DFT results

Compound, Space group, System, expt., Functional, Remark, Theoretical band gap [eV]
WMoO6, P4cc, -1.5% biaxial strain in the (100) plane, -, RPBE, -, 0.85
ordered Mg0.375Cd0.125Zn0.5O, #6, -, -, HSE06@PBE, -, 2.55
perovskite CsCdF3, -, "+3.6% shear, axes [001] and [110]", -, GLLB-SC, -, 6.31
ordered MoS0.5Se1.5, -, "two-dimensional structure, biaxial strain ε_∥ = +0.8%", -, GFN1-xTB (tight binding), -, 1.16
FePdCo2, P4/mmm, -, -, LDA (VWN), -, 0.00
Zr2CoAuSn2, R3m, on the lattice of Zr2IrAuSn2, -, DFT-PBEsol, -, 0.78
HfGeSiN4, Cm, -1.2% biaxial strain in the (001) plane, -, DFT-PBE, -, 1.66
ordered Sn0.5Si0.5O2, #5, -, -, DFT (r2SCAN), -, 3.47
ordered SbTa0.5Nb0.5S4, -, two-dimensional structure, -, hybrid DFT (HSE06), "doubtful: the step to a band edge, which was taken from another method's bands, may not hold here", 0.00
In2Ga3AlAs6, Cm, "+1.5% biaxial strain in the (001) plane, other dimensions held", -, PBE+D3(BJ), doubtful: the gap is so narrow that the bands may be crossed or inverted, 0.14
Bi2 Mg1 O6 Ti1, #148, under biaxial strain of +1.5% in the (0001) plane, -, hybrid DFT (HSE06), -, 3.72
CoV2RuO6, R3, +2% biaxial strain in the (0001) plane, -, DFT-PBEsol, -, 0.00
wurtzite Si0.5Ge0.5, #186, -, "Si0.5Ge0.5 (alloy, amorphous): optical gap 1.43 eV (film, hydrogenated a-Si,Ge:H, about 50 at.% Ge, magnetron sputtered, Tauc plot)", GW (G₀W₀@PBEsol), -, 0.89
Co2 Fe1 Sn3, #65, under uniaxial strain of +0.5% in the [100] direction, -, DFT-PBEsol, -, 0.00
B1 In3 P4, #215, under 1.5 GPa, -, GLLB-SC, -, 1.03
S4 Sn1 Ti1, #164, lattice fixed to that of HfSnS4, -, DFT (LDA), -, 0.31
FeRhPdAl, Pmmm, -, -, DFT-PBEsol, not the ground state, 0.00
anatase-type ZrO2, -, "-2.25% strain along the [001] axis, no transverse cell relaxation", unstrained ZrO2 (P21/c): band gap 5.5 eV, PBE0@PBE, -, 6.57
antifluorite Na2Te, -, -, -, hybrid DFT (HSE06), -, 2.80
O6 Pb2 Sn1 Ti1, #25, -, -, hybrid DFT (HSE06), -, 3.08
Co1 Rh1, #187, under biaxial strain of +2% in the (0001) plane, -, DFT (LDA), -, 0.00
As2 Ca1 Pd4 Zr1, #166, under 2 GPa, -, DFT-PBEsol, -, 0.00
AlBN2, P-6m2, at 2 GPa, -, PBE+D3(BJ), -, 2.10
Cr2 Re1 W1 Zr2, #12, lattice fixed to that of Zr2V2WRe, -, DFT (r2SCAN), -, 0.00